Simulation summary

formula & symmetry & experiment & theory & result \\
\hline
half-Heusler VCoSn & - & - & r2SCAN & calculated least direct gap 1.38 eV \\
GdAl3(BO3)4 & R32 & optical gap 7.08 eV (UV transmission cut-off edge) & PBE & calculated least direct gap 2.88 eV \\
Rb₂NiF₆ & Fm3̄m, no. 225 & - & r2SCAN+U & calculated least direct gap 3.02 eV \\
BiOF & Pnma, no. 62 & BiOF (E0_1 type, P4/nmm): density 9.1 g/cm³; BiOF (P4/nmm): band gap 3.64 eV & HSE06 & calculated least direct gap 4.74 eV; density 9.04 g/cm³; energy above competing phases 13 meV/atom \\
KAuS₂ & P4/mbm, no. 127 & - & r2SCAN & calculated least direct gap 1.63 eV \\
PbZnF6 & R-3 & - & HSE06 & calculated least direct gap 4.09 eV \\
OsAsTe & P21/c & - & HSE06 & calculated least direct gap 1.61 eV \\
CuCo(SeO₃)₂ & P2₁/c, no. 14 & - & r2SCAN+U & calculated least direct gap 1.03 eV \\
SrFeOSe & P6₃mc, no. 186 & - & HSE06 & calculated least direct gap 2.76 eV \\
Ba3In2O5F2 & I4/mmm & - & HSE06 & calculated least direct gap 4.30 eV \\
RbPb₂Ta₃O₁₀ & P4/mmm, no. 123 & - & HSE06 & calculated least direct gap 4.07 eV \\
RbMn₂AlO₆ & R3̄, no. 148 & - & HSE06 & calculated least direct gap 4.25 eV \\
KBaMnIO₆ & F4̄3m, no. 216 & - & r2SCAN+U & calculated least direct gap 1.10 eV \\
NbFeSb & F4̄3m, no. 216 & - & HSE06 & calculated least direct gap 2.12 eV \\
ordered Rb₀.₅K₁.₅S & P4̄m2, no. 115 & - & r2SCAN & calculated least direct gap 2.62 eV \\
Os2ZrSn & Fm-3m & - & HSE06 & calculated least direct gap 1.20 eV \\
Cs₂BaP₂O₇ & C2, no. 5 & - & HSE06 & calculated least direct gap 6.49 eV \\
Mn2O3(OH) & Pmc21 & - & r2SCAN & calculated least direct gap 1.45 eV \\
LiCaSb & Pnma, no. 62 & - & HSE06 & calculated least direct gap 1.22 eV \\
rhombohedral LaWN₃ & - & smallest direct gap 2.2 eV (powder) & r2SCAN & calculated least direct gap 1.70 eV \\
CsPt₂IrSe₆ & P3̄1m, no. 162 & - & HSE06 & calculated least direct gap 2.12 eV \\
Na₂CN₂ & C2/m, no. 12 & - & HSE06 & calculated least direct gap 4.46 eV; density 2.18 g/cm³; energy above competing phases -177 meV/atom \\
Si₂(CN₂)N₂ & P4₂/m, no. 84 & - & HSE06 & calculated least direct gap 5.57 eV \\
AuGaSe₂ & Cc, no. 9 & - & r2SCAN+rVV10 & calculated least direct gap 1.63 eV \\
MnMoO₄ & I4₁/a, no. 88 & - & r2SCAN & calculated least direct gap 1.88 eV \\
Ba₅N₂F₄ & P3m1, no. 156 & - & HSE06 & calculated least direct gap 1.68 eV; density 5.23 g/cm³ \\
AgPN₂ & I4̄2d, no. 122 & - & HSE06 & calculated least direct gap 4.16 eV \\
K₂W₃Mo₃Se₆ & P31m, no. 157 & - & HSE06 & calculated least direct gap 0.68 eV \\
CaSc2S4 & Pnma & - & r2SCANh & calculated least direct gap 2.26 eV; density 2.95 g/cm³; energy above competing phases -6 meV/atom \\
(PCl3)(P4O9) & Cm & - & r2SCAN+D4 & calculated least direct gap 4.97 eV \\
K2LiScF6 & R-3m & - & HSE06 & calculated least direct gap 9.30 eV; density 2.80 g/cm³; energy above competing phases 15 meV/atom \\
Ba₂InBSe₅ & Pmc2₁, no. 26 & - & HSE06 & calculated least direct gap 2.29 eV \\